Simulation summary

HSE06+D3(BJ) gives Bi2Ge3O9 (space group P63/m) (-2.4% biaxial strain parallel to (11-20)) a theoretical bandgap of 4.45 eV.

TM predicts that Ti3GeO (space group Pm-3m) has a theoretical bandgap of 0.00 eV.

HSE06 gives PtI2Br (space group C2/c) (+1% biaxial strain parallel to (001)) a theoretical bandgap of 1.07 eV.

r²SCAN predicts that rubidium nickel fluoride (Rb2NiF5) (space group P4/mmm) (collinear AFM, moments changing sign from one (001) plane to the next) (remark: doubtful) has a theoretical bandgap of 1.14 eV.

HSE06 gives CsRbCaH4 (space group Cmcm) a theoretical bandgap of 4.14 eV.

LAK predicts that Ba2SnWS6 (space group Pmn21) has a theoretical bandgap of 0.51 eV.

HSE06 predicts that chromium cobalt antimonide (CrCo3Sb4) (space group P-3m1) (parallel spins) has a theoretical bandgap of 0.00 eV.

PBEsol predicts that cubic cesium cadmium chloride has a theoretical bandgap of 1.66 eV. Measurements on CsCdCl3 (P63/mmc) find an optical gap of 4.75 eV (optical absorption).